| Compound | Space group | Case | measured | Theory | Remark | Result |
|---|---|---|---|---|---|---|
| Pa3CsAs4 | #166 | - | - | DFT-PBE | - | E_form -0.91 eV/atom |
| tetragonal Pb2CsCl5 | - | - | volume 30.19 Å³/atom (223 K, diffraction) | DFT-r2SCAN | - | V/N 31.2 Å3/atom |
| InTlO2Br2 | #13 | - | - | r2SCAN+rVV10 | - | V/N 22.0 Å3/atom |
| Tl3LiCl6 | #148 | - | - | DFT-HSE06 | - | computed energy gap 2.68 eV |
| SmAlO3 | R-3c | (10-14) surface | - | DFT-r2SCAN | 4f levels left out | E_vac − E_VBM 6.70 eV |
| Cr³⁺ center in K2NaGaF6 under 1.1 GPa of external pressure | - | - | - | embedded-cluster CASCI(3,5) on r2SCAN orbitals | - | ⁴A_2 → ²E transition energy 1.964 eV; Franck–Condon excitation energy of the ⁴T_2 state 1.829 eV; emission transition energy 1.506 eV |
| 20 µm thick 3C-AlGa3N4 layer doped at 9 × 10¹⁵ cm⁻³ | - | - | - | VASP (mBJ) | - | VBR 2690 V; critical electric field 3.10 MV/cm; log10 of the tunneling current density at breakdown -14.1 A/cm²; field required for an electron-initiated impact ionization coefficient of 10⁴/cm 3.87 MV/cm |
| monoclinic AlGaO3 | - | - | - | G0W0 from r2SCAN | - | offset of the lowest direct bandgap above the fundamental bandgap in one-shot GW before excitonic corrections 0.13 eV |
| SnNiSc | #62 | (101) surface plane | - | RPBE | - | RPBE adsorption energy of H -0.65 eV; ΔE_CH3* (RPBE) 0.29 eV; ΔE(*H) − ΔE(*CH3) (GGA-RPBE) -0.94 eV |
| PtRb2 | #225 | - | - | rev-vdW-DF2 | - | V/N 39.9 Å3/atom |
| BaLaAu | P63/mmc | (0001) surface | - | r2SCAN+rVV10 | perhaps lowered by a distortion | surface energy 0.45 J m⁻² |
| RhCoO3 | #148 | - | - | DFT-HSE06 | - | K_HSE06 271 GPa; elastic shear modulus μ at the HSE06 level 153 GPa; E (HSE06) 387 GPa |
| TiN: the TiN(001) surface with 1 Al and 2 H added, structure add7cd | - | - | - | Our DFT code (PBEsol) | - | total energy change from the initial state 1.42 eV |
| BeAl2Te4 | I-4 | - | - | HSE06+D3 | - | E_form -0.48 eV/atom |
| 4H-SiC, doped with 10^17.5 cm⁻³ Al, grown at 2200 °C with anion share 1 and 10^−1 bar of hydrogen | - | - | - | VASP (PBEsol with hybrid band edges) | hydrogen from H2 or its compound with the anion, whichever gives it the lower chemical potential | decimal logarithm of the hole number density per cubic centimetre 15.49; log10(compensating charge concentration [cm^-3]) 15.07; log₁₀ solid solubility (cm⁻³) 20.36; μ − μ_sat -2.00 eV |
| BaPbTi2O6 | R3m | - | - | DFT-HSE06 | - | computed energy gap 3.74 eV |